rhombohedral CaTiO₃ (space group R3̄c) / HSE06 / volume per atom 11.1 A^3/atom [lab value: CaTiO3 (Pnma): volume 11.17 Å³/atom (diffraction)]
cubic Ra₂ZrTiO₆ (space group Fm3̄m) / r2SCAN / electronic dielectric permittivity ε_el (r2SCAN meta-GGA) 5.23
Ge3N4 (space group P-43m), (100) surface / r2SCAN / E_vac − E_VBM 5.61 eV
rhombohedral Li₂Ge₂Te₃ (space group R3̄m) / r2SCAN / D_calc 5.10 g cm⁻³ / energy relative to competing phases 106 meV/atom / cohesive energy (E_coh) 2.98 eV atom⁻¹